Calculated properties

Task: estimate the PBEsol+U result for wurtz-stannite Cu2FeSiS4 (++−− spin pattern) (remark: doubtful).
Answer: ΔE vs. the FM-start solution -11.52 meV per Fe atom

Q: What does mBEEF give for NbCo2Al3 (space group P4/mmm)?
A: The density of states N(E) averaged over approximately EF ± 0.2 eV is 0.495 states/eV per atom.

Task: estimate the WC result for HfRh (space group P4/mmm) (remark: doubtful: it includes the strain energy of another functional's geometry).
Answer: heat of formation -0.84 eV/atom
As measured, HfRh (Pm-3m) has a formation enthalpy of -191.6 kJ/mol (experimental value quoted from Topor and Kleppa).

Task: estimate the PBEsol+SOC result for Fe3Ni (space group P2/m, #10).
Answer: density of states N(E) averaged over approximately EF ± 0.2 eV 0.987 states/eV per atom, max. atomic spin moment ms 2.476 μB and max. abs. orbital moment on a single atom 0.050 μB